First-principles data

crystal & symmetry & system & theory & remark & result & experimental value \\
\hline
orthorhombic NiGe & Pnma & +1.5% biaxial strain in the (001) plane, other dimensions held & vdW-DF & - & density of states within about 0.2 eV of the Fermi level 0.334 states/eV per atom & - \\
full-Heusler Co$_{2}$FeSi & - & - & PBE+D2 & - & density of states within about 0.2 eV of the Fermi level 0.831 states/eV per atom; mean Fermi velocity 2.780 10⁵ m/s; spin polarisation near the Fermi level -57.49 %; largest spin moment on one atom 2.723 μB & ordered moment 2.6 μB (L2_1 full Heusler, for Fe, 300 K, XMCD at L2) \\
tetragonal Co$_{2}$AgPd$_{2}$Si$_{5}$ & P4mm, No. 99 & - & MACE-MPA-0 (machine-learned potential) & doubtful: it relaxed to a cell whose proportions differ from the given one's by over 8% & volume 13.2 Å³ per atom & - \\
tetragonal PbCd$_{4}$S$_{4}$Se & I-4m2, No. 119 & +1.5% biaxial strain in the (100) plane & PBE+D3 & - & mean electron mass 0.20 electron masses & - \\
ZrSn$_{2}$PtSe$_{8}$ & - & freestanding sheet, +0.75% biaxial strain in its plane & PBE0@PBE & - & computed smallest direct gap 1.595 eV & - \\
monoclinic Rb$_{2}$CuV$_{2}$O$_{7}$ & Cc, No. 9 & - & PBE+U & - & largest spin moment on one atom 0.550 μB & - \\
cubic MgTlH$_{3}$ & Pm-3m, No. 221 & +1% biaxial strain in the (110) plane & PET-OMAD-S (machine-learned potential) & - & energy relative to the unstrained cell 0.579 meV/atom; mean in-plane stress, positive in tension 0.734 GPa & - \\
rhombohedral HfW & R-3m, No. 166 & - & MACE-MPA-0 (machine-learned potential) & - & volume 18.8 Å³ per atom & - \\
tetragonal ordered Cd$_{0.5}$Hg$_{0.5}$Se & P-4m2, No. 115 & +1% biaxial strain in the (001) plane & WC & - & lowest optical phonon at the zone centre (negative if imaginary) 25.89 cm⁻¹ & - \\
trigonal ordered Ge$_{0.75}$Si$_{0.25}$ & P3m1, No. 156 & - & MACE-MPA-0 (machine-learned potential) & - & lowest optical phonon at the zone centre (negative if imaginary) 60.08 cm⁻¹ & - \\
ordered Sn$_{0.5}$Ge$_{0.5}$Se$_{0.25}$Te$_{0.75}$ & - & freestanding sheet, +1.6% biaxial strain in its plane & LDA & - & mean electron mass 0.37 electron masses & - \\
tetragonal ordered Li$_{2}$Zr$_{0.5}$Ti$_{0.5}$SiO$_{5}$ & P4mm, No. 99 & +2.4% biaxial strain in the (001) plane, other dimensions held & PW91+U & - & hole mass (harmonic mean over directions) 1.578 m_e & - \\
orthorhombic HfWO$_{5}$ & Pmc2$_{1}$, No. 26 & on the lattice of TiWO5 & r2SCAN & doubtful & hole mass (harmonic mean over directions) 4.220 m_e & - \\
rutile NiF$_{2}$ & - & - & PBE & doubtful: it relaxed to a cell whose proportions differ from the given one's by over 8% & volume 11.5 Å³ per atom & volume 11.11 Å³/atom (diffraction) \\
NbOBrI & - & freestanding sheet & SCAN & - & electron affinity 4.38 eV & - \\
rhombohedral Fe$_{3}$Co$_{3}$Si$_{2}$ & R3m, No. 160 & - & WC & - & density of states within about 0.2 eV of the Fermi level 0.549 states/eV per atom; spin polarisation near the Fermi level -18.38 %; largest spin moment on one atom 2.620 μB & - \\